Calculated properties

According to r2SCAN, orthorhombic Y2ZnGa (space group Immm, #71) has a cell volume per atom of 22.6 A^3/atom.

According to HSE06, rhombohedral Hg3ZnSe4 (space group R3m, #160) (-1% equibiaxial strain in (11-20)) has a computed E_g of 0.20 eV.

According to PBEsol+SOC, tetragonal TiCrN2 (space group P4/mmm, #123) has a magnetic moment of 0.62 Bohr magnetons per atom.

According to PET-OMAD-S (machine-learned potential), TaNb2 (space group Cmcm) (remark: without LO-TO splitting) has a top zone-centre optical mode of 202 cm^-1.

At the GFN1-xTB (tight binding) level, monoclinic WMo2S2Se4 (space group Cm, #8) (uniaxial strain ε = -1.2% along [010]) shows an E(ε) − E(0) of 1.269 meV atom⁻¹ and a σ (uniaxial, tension positive) of -1.854 GPa.

At the rigid-ion Morse (force field) level, Mg3ZnO4 (space group Cmmm) (+2% biaxial strain in the (001) plane) shows a cell volume per atom of 9.7 A^3/atom.

According to PBEsol, LiAgIn2SeS3 (space group P1) (remark: doubtful) has a static dielectric constant of 9.7.

According to r2SCAN, orthorhombic Ba3Sn2O7 (space group Cmmm, #65) (+1% equibiaxial strain in (001)) has a lowest zone-center optical phonon frequency (negative if imaginary) of 30.65 cm^-1, a mean electronic dielectric constant ε_∞ of 4.070 and a mean long-wavelength refractive index of 2.017.

At the r2SCAN+rVV10 level, TaMoS3Te (space group P3m1) (+2% biaxial strain in the (0001) plane) (remark: doubtful: a missing or small moment may come from starting with too little spin, or none) shows a density of states within about 0.2 eV of the Fermi energy of 0.555 states/eV per atom and a largest atomic spin magnetic moment of 0.000 μB.

According to r2SCAN+D3(BJ)-ATM, 8H-SiC (space group P63mc) (+3% uniaxial strain along [1-100]) has a cell volume per atom of 10.5 A^3/atom. As measured, unstrained SiC (8-layer polytype, P63mc) has a volume of 10.34 Å³/atom (diffraction).

At the PBEsol level, rhombohedral Mg2Cd3S5 (space group R-3m, #166) (+2% equibiaxial strain in (10-10)) (remark: doubtful) shows a mean electronic dielectric constant ε_∞ of 7.593 and a mean long-wavelength refractive index of 2.756.

According to PBEsol, HfAu5 (space group P-62m) has a bulk modulus B_0 of 174 GPa.